Calculations on N2 Sc3 Y3 Zn2 [#166] (SL with (m, n) = (1, 1)) with PET-MAD-S 1.6 (machine-learned potential) yield a G_VRH of 67.11 GPa, a polycrystalline Young's modulus (Hill) of 159.8 GPa, a VRH Poisson's ratio of 0.190, a speed of sound (longitudinal, polycrystalline) of 5.985 km/s, a polycrystalline transverse sound velocity of 3.701 km/s and an elastic Debye temperature θD of 455.5 K.

With r2SCAN, we obtain for titanium dioxide [#141] a volume per atom of 24.3 A^3/atom. When TiO2 (P42/mnm) is measured, the volume is 10.41 Å³/atom (diffraction).

With LAK, we obtain for VAgAu [Cm] (1 + 1 superlattice) a near-Fermi-level density of states (DOS, window half-width ≈ 0.4 eV) of 0.521 states/eV per atom.

With LDA, we obtain for Ir1 Pt5 W2 [#38] (remark: doubtful: it includes the strain energy of another functional's geometry) an enthalpy of formation of -0.23 eV per atom.

Calculations on Mo1 S2 Se2 Ti1 [#156] with mBEEF yield a near-Fermi-level density of states (DOS, window half-width ≈ 0.4 eV) of 0.268 states/eV per atom.

With PBEsol, we obtain for Ca2 Mg2 N6 Nb1 Ta1 [#5] (SL with (m, n) = (1, 1)) a hole effective mass (harmonic mean over directions) of 0.577 m_e.

With PBEsol, we obtain for Pb2Mg2Sn2Te3Se3 [Pc] (2 + 2 superlattice) a Te–neighbour distance averaged over the 6 closest atoms of 3.103 Å and a Se–neighbour distance averaged over the 6 closest atoms of 2.980 Å.

With r2SCAN, we obtain for O4 Sn1 V1 [#65] (SL with (m, n) = (1, 1)) a largest local magnetic moment (spin contribution) of 0.884 μB.

With HSE06, we obtain for Ge1 P2 Sb2 Si1 Zn2 [#1] (SL with (m, n) = (2, 2)) a volume per atom of 23.4 A^3/atom.

Calculations on Hf4 Ni1 [#139] with r2SCAN yield a near-Fermi-level density of states (DOS, window half-width ≈ 0.4 eV) of 0.959 states/eV per atom.

With optPBE-vdW, we obtain for Co1 Pt1 Rh1 W1 [#40] (SL with (m, n) = (1, 1)) a near-Fermi-level density of states (DOS, window half-width ≈ 0.4 eV) of 0.857 states/eV per atom, a spin polarization around the Fermi energy of -10.82 % and a largest local magnetic moment (spin contribution) of 0.817 μB.

With r2SCAN, we obtain for Ba2MgCu3P4 [P-4m2] a near-Fermi-level density of states (DOS, window half-width ≈ 0.4 eV) of 0.204 states/eV per atom.

With DSH, we obtain for Al2 La1 O6 Y1 [#123] (SL with (m, n) = (1, 1)) a calculated bandgap energy of 5.52 eV.

Calculations on Na1 Sm1 Te2 [#166] with PBEsol yield an enthalpy of formation of -1.20 eV per atom.

Calculations on ScCu2Ag2Sn [P-4m2] (2 + 2 superlattice) with PET-OMat-S (machine-learned potential) (remark: doubtful: it relaxed to a cell whose proportions differ from the given one's by over 8%) yield a volume per atom of 17.6 A^3/atom.

With r2SCAN, we obtain for Ge1 Ir2 Sn1 [#187] (SL with (m, n) = (3, 3)) a reflectivity R(λ = 589 nm) of 61.81 %, an optical constant n at 589 nm of 2.119, a k at 589 nm of 3.531, an optical constant n at 193 nm of 1.885 and a k at 193 nm of 2.629.

With LAK, we obtain for Na2 Rh1 Sb1 Se4 [#11] (SL with (m, n) = (2, 2)) (remark: doubtful: it includes the strain energy of another functional's geometry) an enthalpy of formation of -0.71 eV per atom.

Calculations on Co4 Nb1 Ti1 [#51] (SL with (m, n) = (2, 2)) with SevenNet-0 (machine-learned potential) yield a volume per atom of 12.5 A^3/atom.

With r2SCAN, we obtain for Y2Co3Ru3Ni4 [P6/mmm] (1 + 1 superlattice) a total magnetic moment per atom of 0.50 μB per atom.

With AM05+U, we obtain for Cu1 Fe1 O4 Sr2 [#38] (SL with (m, n) = (1, 1)) a near-Fermi-level density of states (DOS, window half-width ≈ 0.4 eV) of 0.120 states/eV per atom, a spin polarization around the Fermi energy of 16.41 % and a largest local magnetic moment (spin contribution) of 3.637 μB.

With PBEsol, we obtain for GdYIn2Al4 [P4/mmm] (2 + 2 superlattice) a ρ_calc of 5.904 g/cm³, an average distance from each atom to its closest neighbor of 3.059 Å, a unit-cell parameter a of 4.380 Å, a c of 17.12 Å, an Y–neighbour distance averaged over the 12 closest atoms of 3.073 Å and a Gd–neighbour distance averaged over the 12 closest atoms of 3.074 Å.

With PBEsol+DMFT, we obtain for H1 Nb1 S2 [#160] a highest long-lived on-site d-electron moment in the paramagnetic (PM) phase of 0.000 μB and a highest instantaneous on-site magnetic moment of the d electrons of 1.643 μB.

Calculations on Ag1 H4 Li3 S2 Se2 [#3] (SL with (m, n) = (2, 2)) with PET-OMat-S (machine-learned potential) (remark: doubtful: the cell is unstable against strain in DFT) yield a bulk elastic modulus of 20 GPa.

With MS1, we obtain for Al2Te3 [I41md] an average electron effective mass of 0.41 m_e.

With mTASK, we obtain for SrAlBi2 [P4/mmm] a near-Fermi-level density of states (DOS, window half-width ≈ 0.4 eV) of 0.369 states/eV per atom.

Calculations on Ir1 Mg1 V1 Zn1 [#216] with HSE06 yield a volume per atom of 14.2 A^3/atom.

With PET-OMat-S (machine-learned potential), we obtain for Al10 Mo1 W1 [#150] (SL with (m, n) = (2, 2)) an enthalpy of formation of -0.19 eV per atom.

Calculations on Cs2Tl2NiPdSe4 [Pmn21] (2 + 2 superlattice) with r²SCAN+rVV10 (remark: doubtful) yield a hole effective mass (harmonic mean over directions) of 1.282 m_e.

With PBEsol, we obtain for Cd1 Co2 Cu1 Fe2 Ga1 Ni1 [#25] (SL with (m, n) = (1, 1)) a near-Fermi-level density of states (DOS, window half-width ≈ 0.4 eV) of 0.725 states/eV per atom, a spin polarization around the Fermi energy of -47.75 % and a largest local magnetic moment (spin contribution) of 2.840 μB.

With r2SCAN, we obtain for Ba1 Pb1 S6 Ti2 [#123] (SL with (m, n) = (1, 1)) a near-Fermi-level density of states (DOS, window half-width ≈ 0.4 eV) of 0.233 states/eV per atom.

Calculations on B2 MgY with PBEsol yield a calculated bandgap energy of 0.00 eV.

With SOGGA, we obtain for Ag1 Cu1 La4 Pd4 [#51] (SL with (m, n) = (2, 2)) a near-Fermi-level density of states (DOS, window half-width ≈ 0.4 eV) of 0.732 states/eV per atom.